DFT results

Compound & Space group & Case & Method & Remark & Result & experiment \\
\hline
Fe3Zr2Si(10-10) slab & P63/mmc & 8.5 Å thick & DFT (PBEsol) & - & DOS within ~0.2 eV of E_F 0.905 states/eV per atom; degree of spin polarisation around E_F -22.09 %; largest local spin magnetic moment μ_spin 2.140 μB & - \\
Ga4Al3P7 & I-4m2 & Si substituting for P (site 3 of 4), 7.14% Si & DFT (r2SCAN) & - & lattice parameter a 3.852 Å; lattice constant c 38.80 Å; average of the 4 shortest interatomic distances from the doping site 2.423 Å; lattice volume change on a per-atom basis 0.823 % & - \\
PtMg2 & I4/mcm & - & DFT (PBEsol) & - & calculated E_gap 0.00 eV & - \\
CuLuO2 & R-3m & Zr_Lu, 1 out of 7 & hybrid DFT (HSE06) & doubtful: it includes the strain energy of another functional's geometry & substitution energy 1.93 eV & - \\
Ni3Co4(110) slab & Immm & 8.0 Å thick & DFT (r2SCAN) & - & WF 4.99 eV & - \\
Ti2O3 & - & (11-20) film, about 8 Å thick, with Se for the outermost O & v2-sregTM & - & DOS within ~0.2 eV of E_F 0.523 states/eV per atom & - \\
Ir2SrSi2 & I4/mmm & - & DFT-LDA & - & DOS within ~0.4 eV of E_F 0.290 states/eV per atom & - \\
Sn3Si2 & Imma & - & DFT (PBEsol) & - & DOS within ~0.4 eV of E_F 0.134 states/eV per atom & - \\
Zr3AlC2 MAX phase & P63/mmc & Mg substituting for Zr (6-fold site), 1 in 24 & DFT (r2SCAN) & - & lattice parameter a 3.336 Å; lattice constant c 19.95 Å; average of the 6 shortest interatomic distances from the doping site 2.446 Å; lattice volume change on a per-atom basis 0.119 % & - \\
Zn2V9Si16 & P1 & dopants on nearby sites & DFT (r2SCAN) & - & DOS within ~0.4 eV of E_F 0.439 states/eV per atom & - \\
Sr2Zn3Ga4Si & P-4m2 & neutral Ga vacancy (site 3 of 3), 30-atom cell, from the pure elements & PET-MAD-S 1.6 (machine-learned potential) & - & energy of formation 1.01 eV & - \\
Co & - & (0001) film, about 10 Å thick, with Rh for the outermost Co & WC & - & DOS within ~0.2 eV of E_F 1.343 states/eV per atom; degree of spin polarisation around E_F -17.10 %; largest local spin magnetic moment μ_spin 1.760 μB & - \\
Nb4VN5 & P-6m2 & neutral N vacancy (site 1 of 3), 40-atom cell & hybrid DFT (HSE06) & - & DOS within ~0.4 eV of E_F 0.141 states/eV per atom & - \\
cubic MgO2 & - & Au_Mg, 1 out of 16 & DFT (PBEsol) & - & total magnetization of the cell 1 μB; largest local spin magnetic moment μ_spin 0.449 μB & - \\
TiWPt2Si4 & P4/mmm & Ta substituting for Ti, 1 in 4 & HISS & - & DOS within ~0.4 eV of E_F 0.316 states/eV per atom & - \\
ordered TiIn0.5Ga0.5 & P4/mmm & neutral Va_Ti, 32 atoms per supercell, pure elements as reference & hybrid DFT (HSE06) & doubtful: it includes the strain energy of another functional's geometry & energy of formation 1.83 eV & - \\
In3PtSc4(110) slab & P4/mmm & 6.8 Å thick & hybrid DFT (HSE06) & - & calculated E_gap 0.00 eV & - \\
Cu5Ni(11-20) slab & P-3m1 & 7.5 Å thick & DFT (r2SCAN) & - & magnetic moment per atom 0.07 μ_B/atom & - \\
ordered In0.25Ga0.75As0.25Sb0.75(010) slab & Cm & 13.8 Å thick & DFT (r2SCAN) & - & γ_surf 0.32 J m-2 & - \\
chalcopyrite AgInS2 & I-42d & Lu substituting for Ag, 25% Lu & WC & doubtful & total magnetization of the cell 0.005 μB & - \\
Pt3Ti5 & P63/mcm & neutral Pt_Ti (15-fold site), supercell size: 32 atoms, chemical potential limit: Ti-rich & hybrid DFT (HSE06) & doubtful: it includes the strain energy of another functional's geometry & energy of formation 2.50 eV & - \\
rhombohedral Bi2Te3 & R-3m & Ru_Bi, 1 out of 14 & r2SCAN+rVV10 & - & calculated largest gap near E_F 0.487 eV; calculated gap between the highest occupied and lowest unoccupied levels 0.000 eV & undoped Bi2Te3 (rhombohedral tetradymite, R-3m): band gap = 0.13 eV (earlier experiments) \\
HgGeS & - & (11-20) film, about 9 Å thick, with Si for the outermost Ge & DFT (r2SCAN) & - & ionization potential (IP) 5.34 eV & - \\
IrCa4O6 & R-3c & Mo_Ir, 1 out of 4 & r2SCAN+rVV10 & - & substitution energy -4.25 eV & - \\